crystal	space group	system	theory	remark	result	experimental value
ordered Cd₀.₅Mg₀.₅Te	P3m1	-	PET-OMAD-S (machine-learned potential)	-	single-crystal elastic constant C44 10.30 GPa; Hill-averaged Poisson ratio 0.355; longitudinal wave speed c_L in a polycrystal 3.329 km s⁻¹; speed of sound (shear waves, polycrystal) 1.580 km s⁻¹; Debye characteristic temperature from elastic data 163.6 K	-
C₄K₄PdPt	P-3m1	-	PET-OMat-S (machine-learned potential)	-	single-crystal elastic constant C44 5.47 GPa	-
Sb₂Te₃	R-3m	-	PBE+D3(BJ)	-	single-crystal elastic constant C44 38.13 GPa	-
Ag₂GeMgTe₄	I-4	-	PET-MAD-S 1.6 (machine-learned potential)	-	single-crystal elastic constant C44 18.31 GPa	-
Al₃AsP₂	P3m1	-	GFN1-xTB (tight binding)	-	single-crystal elastic constant C44 29.73 GPa	-
Sn2GeS3	P-3m1	-	PET-OMAD-S (machine-learned potential)	-	single-crystal elastic constant C44 51.53 GPa; Hill-averaged Poisson ratio 0.300; longitudinal wave speed c_L in a polycrystal 4.454 km s⁻¹; speed of sound (shear waves, polycrystal) 2.379 km s⁻¹; Debye characteristic temperature from elastic data 282.3 K	-
Bi₄CdTe₇	P-3m1	-	GFN1-xTB (tight binding)	-	single-crystal elastic constant C44 30.48 GPa	-
ordered CuS₀.₄Se₀.₄Te₀.₂	R3m	-	PET-OMat-S (machine-learned potential)	-	single-crystal elastic constant C44 9.72 GPa	-
CdSb₂Sn	I-42d	-	r²SCAN	-	single-crystal elastic constant C44 27.14 GPa; Hill-averaged Poisson ratio 0.294; longitudinal wave speed c_L in a polycrystal 3.511 km s⁻¹; speed of sound (shear waves, polycrystal) 1.896 km s⁻¹; Debye characteristic temperature from elastic data 192.9 K	-
Mo	Im-3m	-	LDA	-	single-crystal elastic constant C44 112.0 GPa	C44 110 GPa (bcc, single crystal, 298 K)
rock-salt NZr	Fm-3m	-	PBE	-	single-crystal elastic constant C44 116.4 GPa; Hill-averaged Poisson ratio 0.252; longitudinal wave speed c_L in a polycrystal 7.892 km s⁻¹; speed of sound (shear waves, polycrystal) 4.542 km s⁻¹; Debye characteristic temperature from elastic data 653.4 K	C44 138 GPa (295 K, neutron scattering), Poisson's ratio 0.25, Debye temperature 515 K (calorimetric)
CNb₃S₂	P-3m1	-	MACE-MPA-0 (machine-learned potential)	-	single-crystal elastic constant C44 54.80 GPa; Hill-averaged Poisson ratio 0.321; longitudinal wave speed c_L in a polycrystal 6.147 km s⁻¹; speed of sound (shear waves, polycrystal) 3.158 km s⁻¹; Debye characteristic temperature from elastic data 433.0 K	-
ordered Nb₀.₅Ta₀.₅C	P4/mmm	-	MACE-MPA-0 (machine-learned potential)	-	single-crystal elastic constant C44 165.3 GPa; Hill-averaged Poisson ratio 0.268; longitudinal wave speed c_L in a polycrystal 7.577 km s⁻¹; speed of sound (shear waves, polycrystal) 4.268 km s⁻¹; Debye characteristic temperature from elastic data 629.7 K	-
ilmenite-type ZnGeO3	R-3	-	PET-MAD-S 1.6 (machine-learned potential)	-	single-crystal elastic constant C44 32.43 GPa	-
CoPtNi6	P4/mmm	-	MACE-MPA-0 (machine-learned potential)	-	single-crystal elastic constant C44 130.7 GPa	-
ordered Sn₀.₅Ge₀.₅	P6₃mc	-	r²SCAN	-	single-crystal elastic constant C44 28.76 GPa; Hill-averaged Poisson ratio 0.236; empirical Vickers hardness estimate 5.338 GPa; longitudinal wave speed c_L in a polycrystal 4.294 km s⁻¹; speed of sound (shear waves, polycrystal) 2.524 km s⁻¹; Debye characteristic temperature from elastic data 272.2 K	-
Cu₂InO₄Sc	P312	-	SevenNet-0 (machine-learned potential)	-	single-crystal elastic constant C44 13.04 GPa; Hill-averaged Poisson ratio 0.386; longitudinal wave speed c_L in a polycrystal 5.675 km s⁻¹; speed of sound (shear waves, polycrystal) 2.450 km s⁻¹; Debye characteristic temperature from elastic data 344.6 K	-
HfTi6C7	R-3m	-	PET-OMat-S (machine-learned potential)	-	single-crystal elastic constant C44 167.7 GPa; Hill-averaged Poisson ratio 0.225; longitudinal wave speed c_L in a polycrystal 8.564 km s⁻¹; speed of sound (shear waves, polycrystal) 5.099 km s⁻¹; Debye characteristic temperature from elastic data 766.1 K	-
α-Al	-	started as I4/mmm	revPBE+D3(BJ)	-	single-crystal elastic constant C44 51.98 GPa; E − E_fcc -4.87 meV per atom	C44 28.5 GPa (cubic, single crystal, 298 K)
ordered Sn₀.₂Si₀.₈C	R3m	-	MACE-MPA-0+D3(BJ) (machine-learned potential)	-	single-crystal elastic constant C44 102.4 GPa	-
InGa2N3	P3m1	-	PET-OMat-S (machine-learned potential)	-	single-crystal elastic constant C44 66.55 GPa	-
AlCoPt	P3m1	-	EAM (force field)	doubtful: it relaxed to a cell whose proportions differ from the given one's by over 8%	single-crystal elastic constant C44 49.94 GPa; Hill-averaged Poisson ratio 0.356; longitudinal wave speed c_L in a polycrystal 4.750 km s⁻¹; speed of sound (shear waves, polycrystal) 2.245 km s⁻¹; Debye characteristic temperature from elastic data 312.8 K	-
AuBr₄Li₃	I4/mmm	-	PET-MAD-S 1.6 (machine-learned potential)	-	single-crystal elastic constant C44 10.16 GPa; Hill-averaged Poisson ratio 0.319; longitudinal wave speed c_L in a polycrystal 3.188 km s⁻¹; speed of sound (shear waves, polycrystal) 1.643 km s⁻¹; Debye characteristic temperature from elastic data 195.1 K	-
CSi₇	I-42m	-	PET-MAD-S 1.6 (machine-learned potential)	-	single-crystal elastic constant C44 89.40 GPa; Hill-averaged Poisson ratio 0.225; empirical Vickers hardness estimate 10.90 GPa; longitudinal wave speed c_L in a polycrystal 8.973 km s⁻¹; speed of sound (shear waves, polycrystal) 5.344 km s⁻¹; Debye characteristic temperature from elastic data 683.3 K	-